First-principles data

## ScZnAsO [#166]
PBEsol results
bulk modulus: 102 GPa

## Zn2ScNO2 [#36]
PBEsol results
elastic Debye temperature: 390.9 K

## intermetallic Nb2NiAl3 [#194]
vdW-DF-cx results
volume: 15 Å³/atom

## Ca5Sb2OTe [#123]
SevenNet-0 (machine-learned potential) results
shear modulus (Hill average): 20.59 GPa
Young's modulus (Hill average): 53.26 GPa
elastic constant C11: 70.77 GPa
elastic constant C12: 30.09 GPa
elastic constant C13: 28.76 GPa
elastic constant C33: 70.41 GPa

## BeMg3TeS3 [#160]
HSE12 results
bulk modulus: 60 GPa

## In4N3P [#215]
PET-OMAD-S (machine-learned potential) results
energy of formation: 0.1 eV/atom

## Ruddlesden–Popper Sr3Ti2O7 [I4/mmm], +1.5% shear strain between [100] and [001]
PBEsol results
static permittivity: 129
observed: unstrained Sr3Ti2O7 (Ruddlesden-Popper n=2, I4/mmm): static permittivity 57.9 (ceramic, 300 K, dielectric measurement)

## intermetallic RuAl3 [#164]
r2SCAN results
resistivity times mean free path, ρλ (along c): 6.951 10⁻¹⁶ Ω m²

## Ti5S2Se6Te2 [#156]
rVV10 results
density of states within about 0.4 eV of the Fermi level: 0.483 states/eV per atom

## Hg2ZnSe2Te [#119]
r2SCAN results
energy of formation: -0.4 eV/atom

## Cu2ZnSiS2Te2 [#5], -1.5% biaxial strain in the (001) plane
PBEsol results
remark: without LO-TO splitting
top optical phonon: 467 cm-1

## intermetallic IrPt [#166]
r2SCAN results
bulk modulus: 325 GPa
observed: Ir0.5Pt0.5 (fcc solid solution, Fm-3m): bulk modulus 321 GPa (300 K, synchrotron XRD in diamond anvil cell)